Calculated properties

We ran DFT (r2SCAN) on InAuI2 (C2/m) (-0.5% uniaxial strain along [100]) and found that its lattice parameter along the a axis is 10.60 Å, its unit-cell edge length b is 6.167 Å, its cell length c is 5.869 Å, its mass density is 5.835 g/cm³, its mean NN distance is 2.683 Å and its shortest center-to-vertex distance in the Au coordination polyhedron is 2.599 Å.
We ran SCAN+rVV10 on rhombohedral Pb$_{2}$CdSnSe$_{4}$ (R3m, #160) (-1.6% uniaxial strain along [0001]) and found that its volume per atom is 26.6 Å^3/atom.
We ran DFT (r2SCAN) on stannite-type Cu₂HgSnTe₄ and found that its enthalpy of formation is -0.19 eV atom⁻¹.
We ran optB86b-vdW on Mg2NbPd3 (P4/mmm) and found that its volume per atom is 15.8 Å^3/atom.
When monoclinic Sn$_{5}$GeSi$_{3}$C$_{3}$ (Cm, #8) (+2% biaxial strain in the (010) plane, other dimensions held) is calculated with CHGNet 0.3.0 (machine-learned potential) (remark: without LO-TO splitting), the highest phonon wavenumber at q = 0 (without LO–TO splitting) is 523 cm⁻¹.
When NbNi (P4/mmm) (on the lattice of NbPt) is calculated with mBEEF, the computed band gap E$_{g}$ is 0.00 eV.
When orthorhombic Mo$_{2}$RhPt (Pmmm, #47) is calculated with DFT (LDA), the near-Fermi-level density of states (DOS, window half-width ≈ 0.2 eV) is 0.716 states/eV per atom and the mean magnitude of the group velocity on the Fermi surface is 4.411 10⁵ m/s.
When monoclinic Mg$_{2}$SnGeAs$_{2}$P$_{2}$ (C2, #5) is calculated with DFT (r2SCAN), the mass density is 3.784 g/cm³, the mean NN distance is 2.443 Å, the lattice parameter along the a axis is 8.357 Å, the unit-cell edge length b is 11.32 Å, the cell length c is 5.882 Å and the angle between the a and c axes of the conventional cell is 134.5 deg.
When CaRhNiSi2 (I-4m2) (+2.4% uniaxial strain along [110]) is calculated with DFT (r2SCAN), the computed band gap E$_{g}$ is 0.00 eV.
When tetragonal Ti$_{2}$ZnAl (P4/mmm, #123) is calculated with AM05, the near-Fermi-level density of states (DOS, window half-width ≈ 0.2 eV) is 0.972 states/eV per atom and the mean magnitude of the group velocity on the Fermi surface is 2.771 10⁵ m/s.
When PtCu3 (Pm-3m) (+3% uniaxial strain along [110]) is calculated with MEAM (force field), the volume per atom is 12.8 Å^3/atom.
We ran DFT (r2SCAN) on tetragonal CdHgC$_{4}$N$_{4}$S$_{4}$ (I$\bar{4}$, #82) and found that its highest Gamma-point phonon wavenumber of the calculated cell is 2202 cm⁻¹.
We ran DFT (PBEsol) on monoclinic LaYSc$_{2}$Au$_{4}$In$_{4}$ (C2/m, #12) and found that its computed band gap E$_{g}$ is 0.00 eV.
We ran MS-PBEl on tetragonal MgTaPt$_{2}$ (P4/mmm, #123) and found that its volume per atom is 15.7 Å^3/atom.
We ran DFT (r2SCAN) on Ta4CoSi (I422) (-1.6% uniaxial strain along [110]) and found that its volume per atom is 15.6 Å^3/atom.
When cubic PdAl$_{2}$ (Fm$\bar{3}$m, #225) (+2.25% shear strain between [110] and [001]) is calculated with hybrid DFT (HSE06) (remark: without LO-TO splitting), the highest phonon wavenumber at q = 0 (without LO–TO splitting) is 279 cm⁻¹.
We ran DFT (PBEsol) on monoclinic SrAs$_{2}$O$_{6}$ (C2/m, #12) and found that its min. optical phonon freq. at Γ (imag. as negative) is 103.2 cm⁻¹, its direction-averaged optical dielectric constant is 3.817 and its n$_{avg}$ (long-wavelength limit, mean over directions) is 1.954.
We ran DFT (r2SCAN) on tetragonal LaTiPt$_{2}$Zn (I$\bar{4}$m2, #119) (+2.25% biaxial strain in the (100) plane) and found that its volume per atom is 20.0 Å^3/atom.
We ran optB88-vdW on SiP (P-3m1) (-1% biaxial strain in the (0001) plane) and found that its computed band gap E$_{g}$ is 0.35 eV. When unstrained SiP (Cmc21) is measured, the band gap is 1.71 eV.
We ran DFT (PBEsol) on tetragonal Mg$_{5}$Zr$_{3}$ (I4/mmm, #139) (remark: without LO-TO splitting) and found that its highest phonon wavenumber at q = 0 (without LO–TO splitting) is 277 cm⁻¹.
We ran EAM (force field) on tetragonal PdAuAg (I4mm, #107) and found that its min. optical phonon freq. at Γ (imag. as negative) is 86.53 cm⁻¹.
We ran MACE-MPA-0 (machine-learned potential) on Zn4VPN6 (Cm) and found that its enthalpy of formation is -0.43 eV atom⁻¹.
When gamma''-NbNi$_{3}$ (+1% uniaxial strain along [110]) is calculated with DFT (LDA), the near-Fermi-level density of states (DOS, window half-width ≈ 0.2 eV) is 0.412 states/eV per atom, the mean magnitude of the group velocity on the Fermi surface is 4.111 10⁵ m/s, the total energy per atom referenced to zero strain is 1.071 meV/atom and the σ$_{uniaxial}$ (tensile > 0) is 2.789 GPa.
When tetragonal CsCd$_{2}$GaSe$_{4}$ (I$\bar{4}$2m, #121) is calculated with r2SCAN+D4, the CBM effective mass is 0.09 m_e.